Computed values

Compound  Space group  System  Functional  Remark  Result  observed
Ga2ScYN4  Cm, #8  at 6 GPa  PBE  doubtful  m_e* 0.19 m_e  -
Mo2W2Te5SSe2  Cm, #8  +2.4% biaxial strain in the (100) plane  r²SCAN+rVV10  -  m_e* 0.74 m_e  -
AuKS  Cmcm, #63  -  PBEsol  -  m_e* 0.45 m_e  -
hcp lanthanum  P63/mmc, #194  started as hcp  PBEsol  -  elastic stiffness constant C13 19.20 GPa; elastic stiffness constant C33 51.37 GPa; elastic stiffness constant C44 8.86 GPa; Poisson's ratio (Hill) 0.292; aggregate compressional wave velocity V_P 2.575 km s⁻¹; transverse sound velocity v_t of the polycrystalline aggregate 1.395 km s⁻¹  La (dhcp, P63/mmc): Poisson's ratio 0.28 (300 K); La (α, P63/mmc): longitudinal speed of sound 2770 m/s, transverse speed of sound 1540 m/s
CuPt-ordered InGaP2  R3m  -  revPBE+D3(BJ)  -  hole effective mass m_h* harmonically averaged over directions 0.194 m_e  -
AlSb  F-43m  +0.8% uniaxial strain along [110]  PBE+D3(BJ)  -  V/N 29 Å3/atom  unstrained AlSb (F-43m): volume 28.86 Å³/atom (diffraction)
SnSi2O6  C222, #21  -  PBEsol  -  lattice parameter a 5.217 angstrom; cell parameter along the b axis 9.551 angstrom; lattice constant c 5.875 angstrom; D_calc 3.073 g/cc; average nearest-neighbor distance ⟨d_NN⟩ 1.654 angstrom  -
Nb3ReS4Se4  P3m1  -  rev-vdW-DF2  -  N(E) within ~0.4 eV of E_F 0.686 states/eV per atom  -